Calculations on Sr2NF (strontium nitride fluoride) (R-3m) with DFT (PBE) yield a formation energy of -1.86 eV per atom.
With PBE+D3(BJ), we obtain for Rb2CdI3Cl (Immm) a formation energy of -1.44 eV per atom.
Calculations on α-zirconium monosilicide with DFT (PBEsol) yield a density of states within about 0.4 eV of the Fermi energy of 0.308 states/eV per atom.
With DFT (PBE), we obtain for the (110) surface plane of GeNiSi (F-43m) (9.8 Å thick layer) an electron work function of 4.53 eV.
Calculations on the (110) surface of beta-Y2Si2O7 (C2/m) (5.4 Å film) with DFT (PBE) yield an electron affinity (EA) of 2.42 eV.
Calculations on a (010) film of Ga3Sn (about 8 Å thick (on the ordered crystal's own axes)) with revPBE+D3(BJ) yield an electron work function of 4.14 eV.
Calculations on TaMn2Al (Fm-3m) with DFT (PBE) yield a density of states within about 0.2 eV of the Fermi energy of 0.733 states/eV per atom, an average Fermi velocity of 2.352 10⁵ m/s, a spin polarisation in the vicinity of the Fermi level of -98.64 % and a largest atomic spin magnetic moment of 1.260 μ_B.
With PET-MAD-S 1.6 (machine-learned potential), we obtain for the (110) surface of CsKSiF6 (F-43m) (6.1 Å film) a surface energy σ of 0.15 J/m2.
Calculations on Nb3WO8 (C222) with DFT-LDA yield a crystal density of 7.338 g cm⁻³, a mean distance to the closest neighbouring atom of 1.979 Å, a cell length a of 5.614 Å, a cell length b of 8.483 Å, a unit cell dimension c of 5.612 Å and an average distance d_avg from Nb to the 6 nearest atoms of 2.029 Å.
Calculations on the (010) surface plane of Ta2MoCN2 (Amm2) (4.5 Å thick layer) with DFT (r2SCAN) yield a surface energy σ of 3.57 J/m2.
With rev-vdW-DF2, we obtain for Al incorporated on the Zn sublattice (AlZn) (next to 4 Te) in ordered ZnS0.5Te0.5 (P3m1) (doped with 6.25% aluminum) a calculated maximum gap around the Fermi energy of 0.492 eV and a calculated E_LUMO − E_HOMO of 0.000 eV. As measured, undoped ZnS0.5Te0.5 (alloy) has a band gap of 2.36 eV.
With rev-vdW-DF2, we obtain for a sheet of orthorhombic GeS (Pnma) (2 layers) a VBM depth below vacuum of 5.09 eV. Experimentally, GeS (orthorhombic layered, Pnma) has an ionisation energy of 5.74 eV (XPS).
Calculations on Mg2CdZn3O6 (Pmmm) with MACE-MPA-0 (machine-learned potential) yield a shear modulus (VRH average) of 63.05 GPa, a Hill Young's modulus EH of 166.5 GPa, an ω_max(Γ) of the simulation cell of 537.6 cm-1, a VRH Poisson's ratio of 0.321, a speed of sound (longitudinal, polycrystalline) of 6.373 km s⁻¹ and a vt (polycrystal) of 3.275 km s⁻¹.
With RPBE, we obtain for the (10-10) surface plane of PtCuSn2 (P-3m1) (14.1 Å thick layer) an electron work function of 4.15 eV.
With DFT (r2SCAN), we obtain for a freestanding sheet of ZrAsBr (P3m1) (2-layer) (remark: doubtful) a VBM depth below vacuum of 4.63 eV.
With DFT (PBEsol), we obtain for AlB2-type niobium diboride (+1.2% biaxial strain in the (0001) plane) a cell length a of 3.133 Å and a unit cell dimension c of 3.255 Å. Measurements on unstrained NbB2 (ε, hexagonal, P6/mmm) find a = 3.089, c = 3.303 Å.